First-principles data

W3MoS4Te4 (P3m1) by LDA (remark: doubtful: it includes the strain energy of another functional's geometry) => ΔHf -0.6 eV atom⁻¹
SnSSe, ultrathin sheet, εyy = +1.5%, other strain components zero, y in-plane and ⊥ shortest lattice vector by PBE => E_strain 1.587 meV/atom, uniaxial membrane stress (negative in compression) 0.918 N/m
MoTe2 (molybdenum ditelluride), ultrathin sheet, -1% equibiaxial in-plane strain by MS2 => VBM depth below vacuum 5.0 eV
33R-silicon carbide (R3m) by PET-OMAD-S+D3(BJ) (machine-learned potential) => volume 10 Å³/atom [experimental value: SiC (P3m1): volume 10.34 Å³/atom (diffraction)]